Simulation summary

When Nb6MoRh (space group Cmmm) is calculated with PBEsol, the mean atomic volume is 17 A^3/atom.

We ran PET-OMAD-S (machine-learned potential) on GaSb3N3As (space group P3m1) and found that its mean atomic volume is 19 A^3/atom.

We ran AM05 on Cs2NaInBr4 (space group P2/m) and found that its mean atomic volume is 40 A^3/atom.

When Lu2PdAg (space group P4/mmm) (+1.5% uniaxial strain along [110]) is calculated with MACE-MPA-0 (machine-learned potential), the mean atomic volume is 22 A^3/atom.

We ran HSE06 on ScSi2 (space group P2_1/m) and found that its mean atomic volume is 17 A^3/atom. Experimentally, ScSi2 (P6/mmm) has a volume of 15.02 Å³/atom (diffraction).

When BaMg3La2 (space group P4/mmm) is calculated with AM05, the mean atomic volume is 33 A^3/atom.

When ZrNi5 (space group Cmmm) (+0.8% uniaxial strain parallel to [010]) is calculated with HISS, the mean atomic volume is 12 A^3/atom.

We ran WC on GaSiCN (space group P3m1) and found that its mean atomic volume is 11 A^3/atom.

We ran PBEsol on SrV2O6 (space group C2/m) (at 4 GPa) and found that its mean atomic volume is 12 A^3/atom. Experiment gives SrV2O6 (Pnma) at ambient pressure a volume of 12.49 Å³/atom (diffraction).

When BaAu2SnS2Se2 (space group C2) is calculated with r²SCAN, the mean atomic volume is 28 A^3/atom.

When Zr2RuPd (space group Fm-3m) is calculated with HSE06, the mean atomic volume is 18 A^3/atom.

When In4P3N (space group R3m) is calculated with PBEsol, the mean atomic volume is 23 A^3/atom.

When LaTaO4 (space group Cmc21) (+2% uniaxial strain along [010]) is calculated with PBEsol, the mean atomic volume is 14 A^3/atom. Experiment gives unstrained LaTaO4 (Cmc21) a volume of 13.63 Å³/atom (diffraction).

We ran PBEsol on LaPdSi (space group P-6m2) and found that its mean atomic volume is 22 A^3/atom.

When PbP (space group C2/m) is calculated with r2SCAN+rVV10, the mean atomic volume is 26 A^3/atom.

When TaPd (space group P4/nmm) is calculated with r²SCAN, the mean atomic volume is 16 A^3/atom.

We ran r2SCAN+D3(BJ) on CClF3 (space group Cmc2_1) and found that its mean atomic volume is 16 A^3/atom.

When hexagonal InFeO3 (space group P6_3/mmc) is calculated with HSE12s (remark: not the ground state), the mean atomic volume is 12 A^3/atom. When InFeO3 (P63/mmc) is measured, the volume is 11.67 Å³/atom (296 K, diffraction).

We ran PBEsol on BaSrPt2Ge6 (space group Amm2) and found that its mean atomic volume is 21 A^3/atom.

When full-Heusler NbFe2Al (space group Fm-3m) (-1% biaxial strain in the (110) plane) is calculated with r²SCAN, the mean atomic volume is 12 A^3/atom.

When Ga4AlN5 (space group I-4) is calculated with LDA, the mean atomic volume is 11 A^3/atom.

We ran PBEsol on LaTiPt2Zn (space group I-4m2) and found that its mean atomic volume is 19 A^3/atom.

We ran r2SCAN+D3(BJ) on CNH6F (space group R3m) and found that its mean atomic volume is 8 A^3/atom.

When Cd3HgTe4 (space group R3m) is calculated with PET-MAD-S 1.6 (machine-learned potential), the mean atomic volume is 35 A^3/atom.

When HgCd2S3 (space group I-4m2) is calculated with PBEsol, the mean atomic volume is 25 A^3/atom.

We ran optB88-vdW on Ti3Mo2Pt (space group P4/mmm) and found that its mean atomic volume is 16 A^3/atom.

When SrLaAg2Pb2 (space group P-3m1) is calculated with r2SCAN+SOC, the mean atomic volume is 29 A^3/atom.

We ran PBEsol on NiSnF6 (space group R-3) (at 10 GPa) and found that its mean atomic volume is 11 A^3/atom. In the lab, NiSnF6 (R-3) at ambient pressure shows a volume of 13.18 Å³/atom (diffraction).

We ran PET-MAD-S 1.6 (machine-learned potential) on CsHS (space group I4mm) and found that its mean atomic volume is 33 A^3/atom.

When Ga3AlN4 (space group R3m) (+1.6% uniaxial strain parallel to [11-20]) is calculated with HSEsol+SOC, the mean atomic volume is 11 A^3/atom.

We ran LDA on RbScO2 (space group P63/mmc) and found that its mean atomic volume is 14 A^3/atom. Measurements on it find a volume of 14.63 Å³/atom (diffraction).

When CaZnC2N4 (space group R-3m) (2 + 2 superlattice) is calculated with r²SCAN, the mean atomic volume is 12 A^3/atom.